FeCu intermetallic in I4₁/amd, tetragonal
functional: PBEsol
calculated energy gap: 0.00 eV

CoNiPI in P3m1, on the lattice of CoNiPBr
functional: revPBE
calculated energy gap: 0.00 eV

Ir₃In intermetallic in Pm3̄m, cubic
functional: r²SCAN
length of lattice vector a: 3.961 Å
ρ_calc: 18.48 g/cc
average nearest-neighbor distance: 2.801 Å

2H-chromium diselenide
functional: PBE0
calculated minimum direct band gap: 1.902 eV
measured: CrSe2 (1H (trigonal prismatic) monolayer, P63/mmc): band gap = 0.75 eV (monolayer, film, nanostructure, scanning tunneling spectroscopy)

MgCu intermetallic in P4mm, tetragonal
functional: r²SCAN
remark: doubtful: it includes the strain energy of another functional's geometry
ΔE_f: -0.05 eV/atom

HfSi₅C₃Ge₃ in P3m1, trigonal
functional: PBE
remark: doubtful: it includes the strain energy of another functional's geometry
ΔE_f: 0.11 eV/atom

ZnGa2Se4 in Ama2, -1% biaxial strain in the (001) plane
functional: PBEsol
strain energy E_s: 1.151 meV/atom
average of the two in-plane principal stresses (tension taken as positive): -0.681 GPa

hafnium tin oxide HfSnO₄ in P4̄m2, tetragonal, under 3 GPa
functional: HSE06@PBE
calculated energy gap: 3.25 eV

InGaAlAs3 in Imm2
functional: PBE
length of lattice vector a: 4.157 Å
cell parameter along the b axis: 4.164 Å
c-axis length: 17.68 Å
ρ_calc: 4.734 g/cc
average nearest-neighbor distance: 2.523 Å
minimum first-shell distance around In: 2.642 Å

lithium scandium sulfide LiScS₂ in R3̄m, rhombohedral, biaxial ε_∥ = -2%, (0001) plane
functional: PBEsol
atomic volume: 16.8 Å³ per atom

GeSi₂O₆ in C222, orthorhombic, uniaxial strain ∥ [001]: +1.6%
functional: HSE06@PBE
calculated minimum direct band gap: 6.338 eV

wurtzite ZnSe in P63mc
functional: r²SCAN
calculated minimum direct band gap: 1.952 eV
measured: band gap = 2.8 eV (wurtzite, 0 K, direct)